DFT results

BiTeY2 in R-3m; r²SCAN; lattice parameter along the a axis 4.425 Å; lattice parameter c 21.57 Å; crystallographic density D_x 7.005 g/cc; average nearest-neighbor distance 3.117 Å
ZnTe in P6422; GGA-PBEsol; lattice parameter along the a axis 4.266 Å; lattice parameter c 9.575 Å; crystallographic density D_x 6.371 g/cc; average nearest-neighbor distance 2.664 Å; vs measured: ZnTe (F-43m): density 5.636 g/cm³ (300 K)
Hg3Zn2Te5 in R-3m; GGA-PBEsol; lattice parameter along the a axis 4.132 Å; lattice parameter c 51.46 Å; crystallographic density D_x 8.972 g/cc; average nearest-neighbor distance 2.898 Å
beta-F2Kr, P = 3 GPa; HSE06+D3; lattice parameter along the a axis 4.412 Å; lattice parameter c 5.505 Å; crystallographic density D_x 3.775 g/cc; average nearest-neighbor distance 1.868 Å; minimum first-shell distance around Kr 1.868 Å; distance from krypton to the furthest atom in its first coordination sphere 1.868 Å; vs measured: F2Kr (P42/mnm) at ambient pressure: a = 4.585, c = 5.827 Å (193 K); F2Kr (solid) at ambient pressure: density 3.22 g/cm³